Simulation summary

Within GGA-PBEsol, AgBaSTe2Y [Cmcm, No. 63] is found to have a transverse acoustic velocity vT in polycrystalline form of 2.148 km s⁻¹ and a Debye temperature from elastic constants of 233.9 K.
Ni2O6SbSc [R3, No. 146] ((11-20)-plane biaxial strain: -1.5%, cell clamped out of plane) was studied in r²SCAN+rVV10 (remark: not the ground state), where its net magnetization equals 0.4 μB per atom.
Pb4SeTe3 [P4/mmm] was studied in N12-SX, where its calculated lowest direct band-gap energy E_dir equals 0.858 eV.
Al3NPAs [Imm2] (at 5 GPa) was studied in r²SCAN, where its longest As–X distance (X = first-shell neighbor) equals 2.357 Å and its volume change equals -4.248 %.
Within GGA-PBEsol, Ti3Ga [I4/mmm] is found to have a density of states within about 0.2 eV of the Fermi energy of 0.936 states/eV per atom, a mean Fermi velocity ⟨vF⟩ of 2.503 10⁵ m/s, an intraband plasma frequency ωp (isotropic average) of 3.612 eV, an in-plane Drude plasma frequency of 4.139 eV, a ⟨ρλ⟩ (orientational average) of 11.54 10⁻¹⁶ Ω m² and an in-plane ρλ product of 9.068 10⁻¹⁶ Ω m².
Within GGA-PBEsol, AsBa2Ca4P2Sb [I4mm, No. 107] is found to have a V/N of 36 Å3/atom.
Co2P2Zr [I4/mmm, No. 139] was studied in MACE-MPA-0 (machine-learned potential), where its incompressibility equals 200 GPa.
HfMoS8Sn2 [C2/m, No. 12] (at p = 2 GPa) was studied in r²SCAN+SOC, where its density of states within about 0.4 eV of the Fermi energy equals 0.431 states/eV per atom.
As measured, ISbSe (Pnma) has a density of 5.88 g/cm³ (298 K, X-ray). Within r²SCAN+D3(BJ), ISbSe [C2/m, No. 12] is found to have an a of 7.133 Å, a lattice constant b of 4.119 Å, a length of lattice vector c of 13.62 Å, a ρ of 5.521 g/cm³, an average nearest-neighbour interatomic distance of 2.921 Å and a mean interatomic distance between iodine and its 3 nearest neighbouring atoms of 3.176 Å.
CeGa6Ir2La [Amm2, No. 38] (ε_biax = +1% in the (001) plane) was studied in HISS, where its V/N equals 20 Å3/atom.
Within r²SCAN, Al2CuPt3 [P3m1, No. 156] (using the Ag3CuAl2 cell parameters) is found to have a density of states within about 0.2 eV of the Fermi energy of 0.483 states/eV per atom.
Within GGA-PBEsol, Ir2Ti [Cmmm, No. 65] is found to have an E_f of -0.8 eV atom⁻¹.
Within HSE, ZnHg4SSeTe3 [Cm] is found to have an E_f of -0.4 eV atom⁻¹.
Al4AsP2Sb [Amm2, No. 38] was studied in r²SCAN (remark: without LO-TO splitting), where its highest phonon wavenumber at q = 0 (without LO–TO splitting) equals 418 1/cm.
As measured, CuO2Y (phase not stated) has an optical gap of 3.5 eV. Within HSE, 2H-CuO2Y is found to have a calculated energy gap of 4.1 eV.
CdGe2Ir2 [I4/mmm, No. 139] was studied in MACE-MPA-0 (machine-learned potential), where its elastic stiffness coefficient c11 equals 130.1 GPa, its elastic stiffness coefficient c12 equals 121.4 GPa, its elastic stiffness coefficient c13 equals 85.48 GPa, its elastic stiffness coefficient c33 equals 149.9 GPa and its elastic stiffness coefficient c44 equals -1.18 GPa.
Within r²SCAN, YPtAuAg [F222] is found to have a density of states within about 0.4 eV of the Fermi energy of 0.426 states/eV per atom and a highest zone-center phonon frequency of the computed cell of 199.5 1/cm.
Au2Pd3In [P-6m2] was studied in SevenNet-l3i5 (machine-learned potential), where its V/N equals 18 Å3/atom.
Re2GaC [P63/mmc] was studied in r²SCAN, where its density of states within about 0.2 eV of the Fermi energy equals 0.759 states/eV per atom.
CaO3Sr2 [P-3m1, No. 164] (ε_biax = -0.5% in the (0001) plane) was studied in PET-OMat-S (machine-learned potential), where its V/N equals 16 Å3/atom.
SbTiZn2 [I-4m2, No. 119] was studied in GGA-PBEsol, where its intrinsic resistivity at 300 K equals 24 uOhm cm.
In experiments on Pd (Fm-3m), the resistivity is 10.54 μΩ cm (polycrystal, 293 K, handbook value). Within GGA-PBEsol, Pd [Fm-3m, No. 225] is found to have an intrinsic resistivity at 300 K of 8 uOhm cm.
HfIrCoAl [F-43m] was studied in DFT-LDA (remark: doubtful: the smearing may have much effect on the result), where its maximum site-projected spin moment equals 0.482 μ_B.
Al2Au2S3Se [P1, No. 1] was studied in rMS-RPBEl, where its harmonic average of the effective mass of holes over crystal directions equals 0.432 mₑ and its ΔE_mix vs. C2/c AuAlS2 and C2/c AuAlSe2 equals 8.806 meV/atom.